Simulation summary

We ran GGA-PBEsol on Ca₆SSe₄Te (No. 12) and found that its heat of formation is -1.99 eV per atom.
We ran N12 on hafnium ditelluride (HfTe₂) (No. 186) (pressure: 1.5 GPa) and found that its average DOS within approximately ±0.2 eV of the Fermi level is 0.316 states/eV per atom.
When F₅GeIn (No. 15) (using the GeBiF₅ cell parameters) is calculated with GGA-PBEsol (remark: without LO-TO splitting), the maximum zone-center phonon frequency (no LO-TO splitting) is 485 cm^-1.
When LaPt₃Zn₂ (No. 191) is calculated with GGA-PBEsol, the average DOS within approximately ±0.2 eV of the Fermi level is 0.365 states/eV per atom, the polycrystalline shear modulus in the Voigt-Reuss-Hill approximation is 78.23 GPa, the E_VRH is 201.8 GPa, the second-order elastic constant C11 is 269.9 GPa, the second-order elastic constant C12 is 93.19 GPa and the second-order elastic constant C13 is 106.4 GPa.
We ran PBEsol+DMFT on NbPt₂Rh₂VZn₂ (No. 21) and found that its largest long-lived d-shell local moment in the paramagnetic state is 0.980 μB, its largest equal-time local magnetic moment of any d shell is 2.064 μB and its quasiparticle mass enhancement 1/Z is 1.655.
When AgTi4 (I4/mmm) is calculated with vdW-DF3-opt1, the average DOS within approximately ±0.2 eV of the Fermi level is 1.264 states/eV per atom.
When IrRbSe₂ (No. 166) is calculated with BLYP, the conduction-band effective mass is 0.34 m₀.
In the lab, unstrained CuAlS2 (I-42d) shows a volume of 18.57 Å³/atom (diffraction). When chalcopyrite copper aluminum sulfide (No. 122) (under uniaxial strain of +3% in the [001] direction) is calculated with r²SCAN, the mean atomic volume is 18.5 Å³ per atom.